Crystal, Space group, System, Method, Volume per atom [Å³/atom], expt.
La2IrIn8, P4/mmm, "ε_[110] = +2%, uniaxial", DFT (r2SCAN), 26, "unstrained La2IrIn8 (P4/mmm): volume = 24.79 Å³/atom (293 K, diffraction)"
Fe2In, P-3m1, -, DFT (PBEsol), 14, -
PtNi7, P-6m2, -, MACE-MPA-0 (machine-learned potential), 12, -
SnGe5SeTe5, Cm, -1.5% uniaxial strain along [001], PET-OMat-S (machine-learned potential), 29, -
Cu2Au3Sb, Cmmm, -, HSE12s, 17, -
Zr5TaRu8Ga2, P2/m, +2.4% biaxial strain in the (100) plane, DFT (r2SCAN), 17, -
MoCo3, I4/mmm, -, DFT (PBEsol), 11, MoCo3 (P63/mmc): volume = 11.69 Å³/atom (diffraction)
Pt7Cu, Fm-3m, +2% (001) biaxial strain, GFN1-xTB (tight binding), 17, unstrained Pt7Cu (Fm-3m): volume = 14.77 Å³/atom (diffraction)
HfSe2, Pca21, -, hybrid DFT (HSE06), 23, -
ScRhGa, Pnma, -, DFT (PBEsol), 17, -
Co2PdSe4, P-1, "chemically ordered, C2/m", MACE-MPA-0 (machine-learned potential), 18, -
LaPdZn, Pnma, "ε_[001] = +2%, uniaxial", HSE12s, 22, -
C3H9In, P42/n, at 1.5 GPa, rVV10, 9, "C3H9In (P42/n) at ambient pressure: volume = 10.27 Å³/atom (100 K, diffraction)"
Mo3InO9, P6mm, "ε_[0001] = +2.4%, uniaxial", PET-OMat-S (machine-learned potential), 15, -
Ta4BC, P4/mbm, -, hybrid DFT (HSE06), 13, -
Au2Ga2S3Se, R3m, -, rev-vdW-DF2, 24, -
yttrium disilicide (YSi2), Fm-3m, -, DFT (LDA), 22, YSi2 (P6/mmm): volume = 17.71 Å³/atom (diffraction)
Ta4CoCu3Al4, Amm2, under 10 GPa pressure, DFT (r2SCAN), 14, -
krypton (Kr), P6_3/mmc, under 2 GPa pressure, r2SCAN+D3(BJ), 36, -
MgCdGe, F-43m, "ε_[111] = +1.5%, uniaxial", r2SCAN+D3(BJ)-ATM+SOC, 22, -
AlB6As7, R3, -, DFT (PBEsol), 15, -
Ga7AlTe8, P3m1, -, vdW-DF2, 35, -
PbHfSiO5, C2/c, -, DFT (PBEsol), 14, -
La2Cu2O5, Pbam, +1.2% (001) biaxial strain, MACE-MPA-0 (machine-learned potential), 13, unstrained La2Cu2O5 (Pbam): volume = 12.53 Å³/atom (diffraction)